DFT results

compound; symmetry; expt.; method; remark; result
rhombohedral K4CePu3S8; R-3m; -; r2SCAN+rVV10; -; "distance to the next valence band of its spin 0.49 eV; distance to the valence top of the other spin 2.19 eV"
monoclinic Zn4CrSe5; Cm; -; r2SCAN meta-GGA; -; "plasma frequency 1.13 eV; rms Fermi velocity 2.03 ×10⁵ m/s; resistivity times mean free path 85.7 ×10⁻¹⁶ Ω m²; lowest plasma frequency 0.62 eV; highest plasma frequency 1.66 eV; resistivity times mean free path along best axis 43.6 ×10⁻¹⁶ Ω m²"
La4Pd3Sb8; P-4m2; -; r2SCAN+rVV10; -; volume 27 Å³/atom
rhombohedral Li2TiOsO6; R3; -; r2SCAN meta-GGA; -; "mean Bader basin volume (Li) 3.0 Å³; mean Bader basin volume (Ti) 6.9 Å³; mean Bader basin volume (Os) 9.8 Å³; mean Bader basin volume (O) 12.5 Å³"
tetragonal Y3MnPt12; P4/mmm; -; r2SCAN meta-GGA; -; magnetic moment 0.0 μB/atom
hexagonal V4AuC2S; P-6m2; -; r2SCAN meta-GGA; -; formation energy -0.6 eV/atom
orthorhombic Sc3Si5; Fdd2; -; r2SCAN meta-GGA; -; "elastic constant (C11) 208 GPa; elastic constant (C12) 36.6 GPa; elastic constant (C13) 42.5 GPa; elastic constant (C22) 204 GPa; elastic constant (C23) 50.9 GPa; elastic constant (C33) 188 GPa"
Mn3Si; Pm-3n; -; r2SCAN meta-GGA; -; bulk modulus 81 GPa
Rb2AgNbTe4; Fddd; -; r2SCAN+rVV10; -; "mean Bader charge (Rb) 0.81 e; mean Bader charge (Ag) 0.04 e; mean Bader charge (Nb) 1.31 e; mean Bader charge (Te) -0.74 e"
monoclinic Na3NdPm2Te6; C2/m; -; r2SCAN+rVV10 shifted to the HSE06 gap; 4f levels left out; "calculated onset above band gap 0.98 eV; onset of direct absorption at 10 per μm 2.75 eV; direct absorption at 589 nm 0.00 per μm; efficiency of an ideal solar cell 0.5 μm thick by direct absorption 5.3 %"
rhombohedral AlN; R3m; AlN (P63mc): volume = 10.43 Å³/atom (diffraction); r2SCAN meta-GGA; -; volume 10 Å³/atom
orthorhombic CaIn2S4; Imma; -; r2SCAN meta-GGA; -; "gap slope with pressure 57.3 meV/GPa; calculated gap slope with log volume -3.87 eV; calculated least direct gap slope with log volume -3.87 eV; hydrostatic bulk modulus 67.5 GPa"